First-principles data

According to r2SCAN meta-GGA, AlNaO<sub>2</sub> (I-42d, #122) has a static dielectric constant of 6.5. According to r2SCAN meta-GGA, ZrBaGe<sub>3</sub>O<sub>9</sub> (P-6c2, #188) has a static dielectric constant of 10.4. In experiments on it, the static permittivity is 9.45 (polycrystal, microwave resonance). At the r2SCAN+rVV10 level, LaKS<sub>2</sub> (P6<sub>3</sub>/mmc, #194) shows a static dielectric constant of 11.5. At the r2SCAN+rVV10 level, DyTlP<sub>2</sub>Se<sub>6</sub> (P2<sub>1</sub>, #4) shows a static dielectric constant of 12.5. According to HSE06 hybrid DFT, Mg<sub>8</sub>H<sub>15</sub>F (Cm, #8) has a static dielectric constant of 4.8. According to r2SCAN+rVV10, Br₄Cs₂Zn (No. 62) has a static dielectric constant of 7.2. According to r2SCAN meta-GGA, Sr(OH)F (Pmn21) has a static dielectric constant of 7.1. At the r2SCAN meta-GGA level, Ca2AuAs (Fm-3m) shows a static dielectric constant of 50.2. According to r2SCAN meta-GGA, GeSi<sub>3</sub>O<sub>8</sub> (C2, #5) has a static dielectric constant of 4.3. At the r2SCAN+rVV10 level, orthorhombic SrCsCl<sub>3</sub> (Pnma, #62) shows a static dielectric constant of 7.0. At the r2SCAN+rVV10 level, ScYCl<sub>3</sub> (C2/m, #12) shows a static dielectric constant of 9.5. At the r2SCAN+D4 level, AlOI (Pmmn, #59) shows a static dielectric constant of 11.3. According to r2SCAN meta-GGA, fergusonite LuNbO4 (C2/c) has a static dielectric constant of 20.1. When LuNbO4 (C2/c) is measured, the static permittivity is 17.4 (ceramic, microwave frequency (GHz)). According to HSE06 hybrid DFT, CuAgS (Cmcm, #63) has a static dielectric constant of 9.2. At the r2SCAN meta-GGA level, BeTiO3 (Amm2) shows a static dielectric constant of 11.2. At the r2SCAN+rVV10 level, BeLiBr<sub>3</sub> (C2/c, #15) shows a static dielectric constant of 8.0. According to r2SCAN+D4, PtHf2N2I4 (C2/m) has a static dielectric constant of 11.5. At the r2SCAN+rVV10 level, BiTlCs<sub>2</sub>Cl<sub>6</sub> (R-3, #148) shows a static dielectric constant of 11.7. At the r2SCAN meta-GGA level, ErSc₃O₆ (Ia-3, no. 206) shows a static dielectric constant of 16.4. At the r2SCAN meta-GGA level, defect chalcopyrite Al<sub>2</sub>HgSe<sub>4</sub> (I-4, #82) shows a static dielectric constant of 11.0. According to r2SCAN+rVV10, BiAgK<sub>2</sub> (Cmcm, #63) has a static dielectric constant of 11.6. According to r2SCAN+rVV10, Y<sub>3</sub>LiSiSe<sub>7</sub> (P6<sub>3</sub>, #173) has a static dielectric constant of 16.2. At the r2SCAN+rVV10 level, RaZrS3 (Pm-3m) shows a static dielectric constant of 112.7. According to r2SCAN+rVV10, K3SbTe3 (P213) has a static dielectric constant of 8.0.